Calculated properties

## Y$_{4}$Se$_{3}$STe$_{2}$ (space group C2)
PET-OMAD-S (machine-learned potential) results
formation energy: -1.77 eV/atom

## LiCs$_{2}$Sb (space group Cmcm)
PBEsol+D3 results
remark: doubtful: it includes the strain energy of another functional's geometry
formation energy: -0.61 eV/atom

## Ge$_{3}$Pb$_{5}$ (space group Fmm2)
hybrid DFT (HSE06) results
remark: doubtful: it includes the strain energy of another functional's geometry
formation energy: 0.27 eV/atom

## Pb$_{2}$K$_{2}$AsSb (space group P3m1)
DFT-LDA results
remark: doubtful: it includes the strain energy of another functional's geometry
formation energy: -0.30 eV/atom

## Ag$_{6}$TiZr$_{2}$Hf$_{3}$ (space group Cmm2)
DFT (PBEsol) results
formation energy: -0.13 eV/atom

## Ba2GeBi2 (space group C2/m)
DFT (r2SCAN) results
formation energy: -0.81 eV/atom

## Pt4In (space group Imma)
hybrid DFT (HSE06) results
remark: doubtful: it includes the strain energy of another functional's geometry
formation energy: -0.37 eV/atom

## Ga$_{6}$P$_{2}$As$_{3}$Sb (space group Pmm2)
DFT (r2SCAN) results
formation energy: -0.42 eV/atom

## CaLaS2 (space group P4/mmm)
SevenNet-l3i5 (machine-learned potential) results
formation energy: -2.09 eV/atom

## Co$_{2}$ZrY (space group P4/mmm)
DFT (r2SCAN) results
remark: doubtful: it includes the strain energy of another functional's geometry
formation energy: -0.23 eV/atom

## Pb$_{3}$Sn$_{9}$Au$_{2}$Ni$_{6}$ (space group Pm)
DFT (r2SCAN) results
formation energy: -0.09 eV/atom

## Au$_{4}$Pd$_{3}$Sc$_{2}$ (space group C2/m)
mBEEF results
remark: doubtful: it includes the strain energy of another functional's geometry
formation energy: -0.78 eV/atom

## LaScGa2 (space group P4/mmm)
optPBE-vdW results
remark: doubtful: it includes the strain energy of another functional's geometry
formation energy: -0.59 eV/atom

## ZnCu$_{5}$Mg$_{4}$ (space group P4/mmm)
SevenNet-0 (machine-learned potential) results
formation energy: -0.09 eV/atom

## NaCl-type plutonium arsenide
PET-OMat-S (machine-learned potential) results
formation energy: -1.13 eV/atom

## Fe5Pt3Pd2 (space group P4/mmm)
DFT (PBEsol) results
formation energy: -0.13 eV/atom

## Sc$_{5}$SiSe$_{2}$S$_{2}$ (space group C2/m)
MS1 results
remark: doubtful: it includes the strain energy of another functional's geometry
formation energy: -1.60 eV/atom

## Ga5P2As2Sb (space group C2)
DFT (PBEsol) results
formation energy: -0.30 eV/atom

## Sn$_{2}$ZrSe$_{6}$ (space group R-3), two-dimensional crystal, 1L
MACE-MPA-0 (machine-learned potential) results
remark: doubtful: it includes the strain energy of another functional's geometry
formation energy: -0.62 eV/atom

## Zr4RhGe (space group I422)
r²SCAN+SOC results
remark: doubtful: it includes the strain energy of another functional's geometry
formation energy: -0.67 eV/atom

## Cs<sub>3</sub>TaO<sub>4</sub> (space group I-42m, #121)
TM results
remark: doubtful: it includes the strain energy of another functional's geometry
formation energy: -2.21 eV/atom

## Li$_{4}$TeSeO$_{8}$ (space group P222$_{1}$)
SOGGA results
remark: doubtful: it includes the strain energy of another functional's geometry
formation energy: -1.50 eV/atom

## NiCu$_{3}$Au$_{5}$ (space group Fmm2)
SevenNet-0 (machine-learned potential) results
formation energy: 0.02 eV/atom

## HfTiCN (space group P4/mmm)
DFT (PBEsol) results
formation energy: -1.49 eV/atom

## GaAlSr$_{6}$O$_{2}$ (space group Fm-3m)
DFT (PBEsol) results
formation energy: -1.22 eV/atom

## Na3Cu3P2S8 (space group P1)
DFT (PBEsol) results
formation energy: -0.59 eV/atom

## CrB-type AlHf
vdW-DF-cx results
remark: doubtful: it includes the strain energy of another functional's geometry
formation energy: -0.40 eV/atom
expt.: formation enthalpy = -79.79 kJ/mol (direct synthesis calorimetry)

## Ga$_{3}$Ni$_{2}$Ca$_{3}$ (space group C2/m)
DFT-LDA results
remark: doubtful: it includes the strain energy of another functional's geometry
formation energy: -0.45 eV/atom

## CuMg$_{4}$Se$_{5}$ (space group Immm)
DFT (r2SCAN) results
formation energy: -1.13 eV/atom

## Ni$_{4}$Ba$_{4}$SiGe$_{7}$ (space group Cm)
hybrid DFT (HSE06) results
formation energy: -0.43 eV/atom

## Bi$_{4}$Ni (space group P4/nbm)
hybrid DFT (HSE06) results
remark: doubtful: it includes the strain energy of another functional's geometry
formation energy: 0.05 eV/atom

## Pt$_{3}$Co$_{15}$Mo$_{3}$NbTa$_{2}$ (space group P1)
DFT (PBEsol) results
formation energy: -0.23 eV/atom